Calculated properties

Measurements on HgS (F-43m) find a volume of 25.05 Å³/atom (diffraction). According to SevenNet-l3i5 (machine-learned potential), mercury sulfide in P6_3mc has a mean atomic volume of 27.1 Å³/atom.
According to r2SCAN, Na6PBi in P-6m2 has a computed smallest direct gap of 0.372 eV.
According to BLYP, ZnCd2Te3 in I-4m2 (under 1 GPa pressure) has a mean atomic volume of 35.3 Å³/atom.
At the PBEsol level, AgCu5Sn2 in Pmm2 (+1.6% biaxial strain in the (001) plane) shows a DOS within ~0.2 eV of EF of 0.246 states/eV per atom and a mean in-plane stress σ∥ (positive = tensile) of 2.433 GPa.
At the r2SCAN level, ZrSnBa2O6 in P4/mmm (remark: without LO-TO splitting) shows a highest phonon wavenumber at q = 0 (without LO–TO splitting) of 711 1/cm.
At the RPBE level, GeSc2Se2Te2 in Imm2 shows a computed smallest direct gap of 0.425 eV.
According to PET-MAD-S 1.6 (machine-learned potential), SnSi5C3Ge3 in P3m1 has a wavenumber of the lowest-lying optical phonon at the Brillouin zone centre (negative if imaginary) of -33.22 1/cm.
At the PBE0@PBE level, WSnO5 in Pmn2_1 shows a computed energy gap of 3.29 eV.